DFT results

| Formula | Space group | Case | Method | Remark | Result | experimental value |
|---|---|---|---|---|---|---|
| SnSi3 | R3m | Al substituting for Sn, 1 in 7 | PET-OMat-S (machine-learned potential) | - | ΔE_sub -0.16 eV | - |
| Sr2TiSnO6 | I4/m | (100)-oriented surface, 8.4-Å-thick slab | DFT (PBEsol) | - | γ_surf 1.15 J m⁻² | - |
| In2GaS4 | P3m1 | nanosheet, 1L | MACE-MPA-0 (machine-learned potential) | doubtful: it includes the strain energy of another functional's geometry | formation energy from the elements -0.53 eV atom⁻¹ | - |
| Ru (ruthenium metal) | - | neutral Ru vacancy, pure-element reservoirs, 36-atom supercell | DFT (r2SCAN) | - | E_form 2.84 eV | - |
| Th3In5 | Cmcm | substitutional Hg impurity at the In site (site 2 of 3), 1-in-20 replacement | DFT (r2SCAN) | - | density of states within about 0.4 eV of the Fermi energy 0.503 states/eV per atom | - |
| CsBSe3 | P21/c | (001)-oriented surface, 5.9-Å-thick slab | DFT (PBE) | doubtful: it includes the strain energy of another functional's geometry | γ_surf 0.13 J m⁻² | - |
| Re2N | P63/mmc | neutral N self-interstitial, supercell of 24 atoms | DFT (PBEsol) | - | maximum change in position of a host atom 0.147 Å | - |
| NbMn | Cmmm | - | DFT (PBEsol) | - | average volume per atom 14.0 A^3/atom | - |
| TaAs (tantalum arsenide) | I41md | - | DFT (r2SCAN) | - | computed VBM–CBM gap 0.00 eV | - |
| MgZn3O4 | P3m1 | (11-20)-oriented surface, 4.9-Å-thick slab | HSE06@PBE | - | computed minimum direct band gap 3.577 eV | Mg0.25Zn0.75O (alloy, wurtzite, P63mc): band gap 3.8 eV (film, 300 K, optical absorption) |
| InC | P63/mmc | (0001)-oriented surface, 12.5-Å-thick slab | revPBE+D3(BJ) | - | density of states within about 0.2 eV of the Fermi energy 0.349 states/eV per atom | - |
| GeSb2S4 | R3m | - | rev-vdW-DF2 | - | unit cell dimension a 3.865 Å; lattice parameter c 37.65 Å | - |
| TiAl (titanium aluminide) | P-6m2 | (11-20)-oriented surface, 10.0-Å-thick slab | DFT (PBEsol) | - | mean nearest-neighbour distance 2.731 Å; extent of the slab's atomic coordinates along the surface normal 8.467 Å; separation of the closest pair of atoms 2.676 Å | - |
| BaFe2PAs | I4mm | (100)-oriented surface, 7.8-Å-thick slab | RPBE | doubtful: it includes the strain energy of another functional's geometry | γ_surf 1.28 J m⁻² | - |
| CrPS4 (chromium thiophosphate) | C2/m | - | DFT-LDA | doubtful: it includes the strain energy of another functional's geometry | formation energy from the elements -0.53 eV atom⁻¹ | - |
| ZrTa2Nb3N6 | Cm | neutral missing N atom (next to 3 Nb and 3 Ta), pure-element reservoirs, 36-atom supercell | DFT (r2SCAN) | - | E_form 2.97 eV | - |
| hexagonal close-packed nickel | - | (0001)-oriented surface, 4.0-Å-thick slab | PET-OMat-S (machine-learned potential) | - | γ_surf 1.93 J m⁻² | Ni (Fm-3m): mean surface energy 2.28 J/m² (solid-vapor surface) |
| SrCa3O4 | R-3m | - | DFT (PBEsol) | - | softest optical mode frequency at q = 0 (negative if unstable) 102.1 cm-1 | - |
| Sb2Se2Te | R3m | nanosheet, 3L | HSE06@PBE | - | computed VBM–CBM gap 0.27 eV | - |
| CdI2-type germanium diiodide | P-3m1 | nanosheet, 3L | HSE06@PBE | - | computed minimum direct band gap 2.779 eV | bulk GeI2 (P-3m1): band gap 2.59 eV (optical measurement) |
| delafossite EuCuO2 | - | - | DFT (PBE) | - | total magnetic moment per atom 1.50 μB per atom | - |
| FeCo2 | P-6m2 | (11-20)-oriented surface, 6.1-Å-thick slab | DFT (r2SCAN) | - | work function φ 4.30 eV | - |
| In3GaSe2S2 | P3m1 | - | PBE+D3(BJ) | - | unit cell dimension a 3.884 Å; lattice parameter c 16.41 Å; density ρ 4.931 g/cm^3; mean nearest-neighbour distance 2.552 Å; mean interatomic distance between sulfur and its 3 nearest neighbouring atoms 2.535 Å | - |
| Cs4Au7Sn2 | R-3m | substitutional Ag impurity at the Au site (6-fold site), 1-in-14 replacement | DFT (PBE) | doubtful: it includes the strain energy of another functional's geometry | ΔE_sub 0.33 eV | - |